{"compound": "tetragonal MnFeCo3Ni3", "space_group": "P4mm", "system": "(001) plane strained biaxially by +2.25%", "method": "PBEsol", "magnetic moment per atom [μ_B/atom]": 1.39}
{"compound": "CoPtNi", "space_group": "Imm2", "system": "-1% biaxial strain in the (001) plane", "method": "PBEsol", "computed energy band gap [eV]": 0.00}
{"compound": "tetragonal BaSrHf2O6", "space_group": "P4/mmm", "system": "(100) plane strained biaxially by +2%", "method": "PET-OMat-S (machine-learned potential)", "average volume per atom [Å³/atom]": 14.9}
{"compound": "CoCu5Sn6", "space_group": "P-3m1", "method": "PET-OMat-S (machine-learned potential)", "bulk modulus B [GPa]": 76}
{"compound": "monoclinic Sn7Se6Te", "space_group": "C2/m", "method": "PBEsol", "average volume per atom [Å³/atom]": 27.0}
{"compound": "zinc-blende HfC", "system": "+3% uniaxial deformation along [001]", "method": "HSE06@PBE", "computed min. direct gap [eV]": 0.858}
{"compound": "In3PAs2", "space_group": "Imm2", "method": "PBE+D4", "remark": "doubtful: it includes the strain energy of another functional's geometry", "ΔHf [eV per atom]": -0.16}
{"compound": "rhombohedral ordered Ga1.5Al0.5O3", "space_group": "R3", "system": "(0001) plane strained biaxially by +0.8%", "method": "r²SCAN", "directionally averaged hole effective mass (harmonic mean) [mₑ]": 1.606, "elastic strain energy [meV atom⁻¹]": 2.122, "average in-plane stress (σxx + σyy)/2 (tensile > 0) [GPa]": 4.298}
{"compound": "tetragonal La2ScAlO6", "space_group": "I4/m", "system": "(001) plane strained biaxially by +2%", "method": "r²SCAN", "average volume per atom [Å³/atom]": 12.4}
{"compound": "InTe", "space_group": "Pm-3m", "method": "PBEsol", "average volume per atom [Å³/atom]": 27.1, "measured": "InTe (Fm-3m): volume 29.22 Å³/atom (diffraction)"}
{"compound": "rhombohedral MgSc", "space_group": "R-3m", "method": "PET-OMat-S (machine-learned potential)", "ΔHf [eV per atom]": 0.02}
{"compound": "rhombohedral SrAl2HfO6", "space_group": "R32", "method": "r2SCAN+rVV10", "remark": "doubtful", "directionally averaged hole effective mass (harmonic mean) [mₑ]": 1.915}
{"compound": "RuCo2Cu", "space_group": "Imm2", "system": "-4.5% uniaxial strain along [010]", "method": "PBEsol", "average volume per atom [Å³/atom]": 11.2}
{"compound": "orthorhombic HfVMn", "space_group": "Imma", "system": "+2% uniaxial deformation along [001]", "method": "LAK", "density of states N(E) averaged over approximately EF ± 0.2 eV [states/eV per atom]": 0.489}
{"compound": "GeSnO4", "space_group": "P21/c", "method": "r²SCAN", "remark": "without LO-TO splitting", "top zone-centre optical mode [1/cm]": 803}
{"compound": "monoclinic HfZr2O6", "space_group": "C2", "method": "PBEsol", "average volume per atom [Å³/atom]": 24.8}
{"compound": "L12 MgAg3", "space_group": "Pm-3m", "method": "CHGNet 0.3.0 (machine-learned potential)", "speed of sound (longitudinal, polycrystalline) [km s⁻¹]": 3.081, "speed of sound (shear waves, polycrystal) [km s⁻¹]": 1.310, "Debye temperature from elastic constants [K]": 167.8}
{"compound": "rock-salt GaAs", "space_group": "Fm-3m", "method": "GFN1-xTB (tight binding)", "bulk modulus B [GPa]": 68, "measured": "GaAs (cubic, F-43m): bulk modulus 75 GPa"}
{"compound": "orthorhombic W2GeSiO8", "space_group": "Pmmm", "method": "PBEsol", "average volume per atom [Å³/atom]": 10.1}
{"compound": "ordered PbS0.5Se0.5", "system": "two-dimensional crystal", "method": "HSE06", "remark": "doubtful", "CBM depth below vacuum [eV]": 2.79}
{"compound": "Ta2WMoS8", "space_group": "Cm", "system": "+0.8% biaxial strain in the (001) plane", "method": "r2SCAN+D3(BJ)", "density of states N(E) averaged over approximately EF ± 0.4 eV [states/eV per atom]": 0.369, "elastic strain energy [meV atom⁻¹]": 0.954, "average in-plane stress (σxx + σyy)/2 (tensile > 0) [GPa]": 1.024}
{"compound": "δ′-Ti2N", "space_group": "I41/amd", "system": "+1.5% biaxial strain in the (001) plane", "method": "WC", "density of states N(E) averaged over approximately EF ± 0.2 eV [states/eV per atom]": 0.478}
{"compound": "orthorhombic ordered Hf0.25Zr0.75O2", "space_group": "Cmmm", "method": "r²SCAN", "remark": "doubtful", "electron effective mass [mₑ]": 0.86}
{"compound": "MgZnGa4O8", "space_group": "F-43m", "system": "-2.4% biaxial strain in the (110) plane", "method": "GFN1-xTB (tight binding)", "elastic strain energy [meV atom⁻¹]": 7.237, "average in-plane stress (σxx + σyy)/2 (tensile > 0) [GPa]": -4.363}